Simulation summary

We ran HSE06@PBE on YAlO3 [R-3] (at 4 GPa) and found that its computed Eg is 6.68 eV. When Mo₂SSe₂Te [P2₁/m, monoclinic] (+2.4% biaxial strain parallel to (001), zero out-of-plane strain) is calculated with r2SCAN+D3(BJ), the avg. NN distance rNN is 2.509 Å, the minimum distance from Te to its nearest neighbors is 2.727 Å and the longest Te–neighbour distance in the first coordination sphere is 2.736 Å. We ran PBEsol on Fe2Ga [Cmmm] and found that its mean atomic volume is 12.1 Å^3/atom. We ran PBE on Al₃Ga₃NP₅ [Cm, monoclinic] (ε_[010] = +3%, uniaxial) (remark: doubtful: the gap is so narrow that the bands may be crossed or inverted) and found that its computed smallest direct gap is 0.097 eV. When SiGe [P3m1, trigonal] (ε_[0001] = -2%, uniaxial) is calculated with GW (G0W0 from PBE), the computed smallest direct gap is 1.146 eV. We ran LDA on B₆N₅As [R32, rhombohedral] (at 3 gigapascals) and found that its electron band mass is 0.65 m0. When rocksalt TaC is calculated with PET-MAD-S 1.6 (machine-learned potential) (remark: without LO-TO splitting), the highest phonon wavenumber at q = 0 (without LO–TO splitting) is 513 cm⁻¹. We ran PBE+D3(BJ) on VMoS₄ [P6̄m2, hexagonal] (biaxially strained by +1.5% in the (0001) plane) and found that its magnetic moment per atom is 0.13 μB/atom. We ran PBE on L10 PtCo and found that its magnetic moment per atom is 1.13 μB/atom. Experiment gives PtCo (P4/mmm) a net moment of 1.2 μB/atom. When NiCoFe₂ [P4/mmm, tetragonal] (at 7.5 gigapascals) is calculated with SCAN, the magnetic moment per atom is 2.08 μB/atom. When Ti₂Hf₃N₅ [R3̄m, rhombohedral] (+2% uniaxial deformation along [0001], cell otherwise fixed) is calculated with PBE, the avg. NN distance rNN is 2.221 Å, the minimum distance from Ti to its nearest neighbors is 2.165 Å and the longest Ti–neighbour distance in the first coordination sphere is 2.221 Å. When zincblende GaSb is calculated with PET-OMat-S (machine-learned potential), the K0 is 46 GPa. Experiment gives GaSb (F-43m) a bulk modulus of 56 GPa (zincblende). When BP [P63/mmc] is calculated with GFN1-xTB (tight binding), the softest optical mode frequency at q = 0 (negative if unstable) is -260.1 cm⁻¹. When Cu₃Sr₂O₄Br₂ [I4/mmm, tetragonal] (ε_[001] = -1%, uniaxial) is calculated with r²SCAN, the density of states within about 0.4 eV of the Fermi energy is 0.179 states/eV per atom, the spin polarization around the Fermi energy is 14.57 % and the largest local magnetic moment (spin contribution) is 0.624 μ_B. We ran PBEsol on tetragonal perovskite RuSrO₃ [I4/mcm, tetragonal] (ε_[100] = +1.2%, uniaxial) and found that its magnetic moment per atom is 0.32 μB/atom. Measurements on unstrained RuSrO3 (orthorhombic perovskite, Pnma) find a saturation moment per atom of 0.28 μB. When Ge₃Si [P3m1, trigonal] (-4.5% biaxial strain parallel to (0001), zero out-of-plane strain) is calculated with PW91, the energy relative to the unstrained structure is 59.00 meV atom⁻¹ and the average in-plane stress (σxx + σyy)/2 (tensile > 0) is -10.16 GPa.